Simulation summary

ZrTiSn$_{2}$ [Pmn2$_{1}$, #31] | r2SCAN | unit cell dimension a 4.238 angstrom | b-axis length 7.267 angstrom | unit-cell edge length c 5.613 angstrom | crystallographic density D$_{x}$ 7.233 g/cm^3 | mean nearest-neighbour distance 2.821 angstrom | shortest Zr–neighbor distance in the first coordination shell 2.877 angstrom
Cu$_{2}$CdSnO$_{4}$ [P$\bar{3}$m1, #164], at 15 GPa | PBEsol | mean atomic volume 12.7 Å³ per atom
Hf3Nb3C2N4 [C2/m] | r2SCAN | enthalpy of formation -1.42 eV/atom
rock-salt LaAs [Fm$\bar{3}$m, #225], uniaxial strain ∥ [110]: +1.5% | optB88-vdW | ΔE vs. the undeformed cell 1.908 meV per atom | uniaxial stress σ (positive in tension) 1.366 GPa
YScGa4N6 [Cm], +2.4% biaxial strain in the (001) plane, other dimensions held | PBE | mean nearest-neighbour distance 2.035 angstrom | shortest Y–neighbor distance in the first coordination shell 2.282 angstrom | longest Y bond length in the first coordination shell 2.394 angstrom
Na$_{3}$Cu$_{5}$O$_{4}$ [Cm, #8], (001) biaxial strain, ε = -1.6% | RPBE | calculated energy gap 0.90 eV
Li$_{5}$TaO$_{5}$ [C2/m, #12], uniaxial strain ∥ [100]: +0.75% | TPSS | calculated E$_{g}$ (direct) 3.988 eV
Ti$_{2}$SiGeO$_{8}$ [Imm2, #44], (001) biaxial strain, ε = -2% | rigid-ion Morse (force field) | mean atomic volume 9.4 Å³ per atom
cubic diamond (C), (001) biaxial strain, ε = -1.5% | LCBOP (force field) | mean atomic volume 5.5 Å³ per atom; vs expt.: unstrained C (Fd-3m): volume = 5.67 Å³/atom (293 K, diffraction)
Ag3Bi2SbS6 [P-3m1] | PBE | unit cell dimension a 4.021 angstrom | unit-cell edge length c 19.02 angstrom | crystallographic density D$_{x}$ 6.585 g/cm^3 | mean nearest-neighbour distance 2.798 angstrom | shortest Bi–neighbor distance in the first coordination shell 2.853 angstrom | longest Bi bond length in the first coordination shell 2.854 angstrom
Mo$_{3}$VTe$_{8}$ [P$\bar{6}$m2, #187], +3% (0001) biaxial strain, out-of-plane dimension fixed | rev-vdW-DF2 | magnetic moment 0.07 μB/atom
Mg$_{4}$TiN$_{4}$ [P$\bar{4}$3m, #215] | PET-MAD-S 1.6 (machine-learned potential) | speed of sound (longitudinal, polycrystalline) 8.934 km/s | polycrystalline transverse sound velocity 5.247 km/s | Debye temperature from elastic constants 749.2 K
MoMnZnAl9 [P-6m2] | MACE-MPA-0 (machine-learned potential) | mean atomic volume 16.0 Å³ per atom
NbMoSe2Te2 [P-6m2], at 1.5 GPa | PBE+D3(BJ) | relative volume variation -3.081 %
Sc$_{2}$InAlN$_{4}$ [P2/m, #10] | PBE (remark: doubtful: it includes the strain energy of another functional's geometry) | enthalpy of formation -1.10 eV/atom
Pb$_{2}$ZrGeO$_{6}$ [Amm2, #38], (100) biaxial strain, ε = -2.4% | PBEsol | unit cell dimension a 7.748 angstrom | b-axis length 5.719 angstrom | unit-cell edge length c 5.904 angstrom | crystallographic density D$_{x}$ 8.559 g/cm^3 | mean nearest-neighbour distance 1.996 angstrom | shortest Pb–neighbor distance in the first coordination shell 2.446 angstrom